Calculated properties

Q: What does PET-OMat-S (machine-learned potential) give for ordered Hf0.125Ti0.875Si0.875Ge0.125 (space group Pm, monoclinic) (+4.5% biaxial strain parallel to (001), zero out-of-plane strain)?
A: The ΔE vs. the undeformed cell is 58.96 meV per atom and the mean in-plane stress σ_∥ (positive = tensile) is 12.25 GPa.

Q: What does BLYP give for ordered W0.5Mo0.5RuCo2 (space group Amm2, orthorhombic) (ε_biax = +3% in the (001) plane)?
A: The V/N is 13.4 Å³ per atom.

Task: estimate the PBE result for K2AgCoF6 (space group Fm-3m, cubic).
Answer: formation energy -2.08 eV per atom

Task: estimate the PBEsol result for hcp Al (space group P63/mmc) (-2.4% biaxial strain in the (0001) plane) (remark: doubtful).
Answer: ΔE vs. the undeformed cell 11.05 meV per atom

Q: What does TPSS give for LaYAl2O6 (space group I-42m, tetragonal) (ε_biax = +1.6% in the (001) plane)?
A: The calculated band gap is 3.83 eV.

Q: What does PBE+D3(BJ) give for ZrSn3S8 (space group C2/m, monoclinic) (+1% uniaxial deformation along [010], cell otherwise fixed)?
A: The ΔE vs. the undeformed cell is 0.879 meV per atom and the uniaxial stress σ (positive in tension) is 1.300 GPa.

Task: estimate the PBEsol result for rhombohedral LaAlO3 (space group R-3c, rhombohedral) (+3% uniaxial deformation along [0001], cell otherwise fixed).
Answer: lowest Γ-point phonon frequency excluding acoustic modes (imaginary reported as negative) -63.41 cm-1 and ε_∞ (isotropic average) 4.753
As measured, unstrained LaAlO3 (perovskite, R-3c) has an electronic permittivity of 4.51 (single crystal, FTIR reflectivity with factorized TO-LO fit).

Q: What does PBEsol give for ordered Mg0.5Zn0.5S0.75Se0.25 (space group P1, triclinic) (P1 ordering, 67% unlike pairs)?
A: The V/N is 22.1 Å³ per atom.

Task: estimate the PBE result for m-Ni4B3 (ε_biax = -2% in the (100) plane).
Answer: distance from boron to the furthest atom in its first coordination sphere 2.153 Å and ε_⊥ (normal to the (100) plane) 1.564 %

Task: estimate the PBE result for C15 ZrIr2.
Answer: lowest Γ-point phonon frequency excluding acoustic modes (imaginary reported as negative) -80.66 cm-1

Q: What does MACE-MPA-0 (machine-learned potential) give for BaHgTe2 (space group R-3m, rhombohedral)?
A: The formation energy is -0.77 eV per atom.

Task: estimate the GFN1-xTB (tight binding) result for ordered W0.25Mo0.75S1.5Se0.5 (space group Pm, monoclinic) (+1% uniaxial deformation along [010], cell otherwise fixed) (remark: doubtful: it relaxed to a cell whose proportions differ from the given one's by over 8%).
Answer: reciprocal of the direction-averaged inverse hole effective mass 0.956 m₀, ΔE vs. the undeformed cell 0.866 meV per atom and uniaxial stress σ (positive in tension) 1.516 GPa